Simulation summary

1. WS₂, two-dimensional structure, biaxial in-plane strain ε = -2%: GFN1-xTB (tight binding) calculated band gap 2.41 eV
2. Zr₂SiN₄ (Fd-3m, No. 227): DFT (r2SCAN) density of states within about 0.4 eV of the Fermi energy 0.245 states/eV per atom, VRH shear modulus G 142.9 GPa, E_VRH 358.1 GPa, elastic modulus C11 432.8 GPa, elastic modulus C12 145.7 GPa, elastic modulus C44 142.5 GPa
3. Pb₂SnTiO₆ (P4/mmm, No. 123), at p = 2 GPa: DFT (PBE) (remark: doubtful) effective mass of electrons 0.70 m₀
4. GeHf₂O₆ (C222, No. 21), ε_biax = +0.5% in the (100) plane: PET-OMat-S (machine-learned potential) energy relative to the unstrained structure 0.242 meV per atom, mean in-plane stress σ∥ (positive = tensile) 0.367 GPa
5. orthorhombic ZnGeN2 (Pna21), +3% shear strain between [001] and [010]: DFT (PBEsol) effective mass of electrons 0.18 m₀
6. Lu2GaAlO6 (R3): PBEsol+U effective mass of electrons 0.36 m₀
7. B-Nb2O5 (C2/c): PET-OMat-S (machine-learned potential) volume per atom 12.7 Å3/atom; vs experiment: volume = 11.91 Å³/atom (diffraction)
8. CaZrSn₂Si₂ (Imm2, No. 44): PET-MAD-S 1.6 (machine-learned potential) (remark: doubtful: it relaxed to a cell whose proportions differ from the given one's by over 8%) VRH shear modulus G 13.58 GPa, E_VRH 37.97 GPa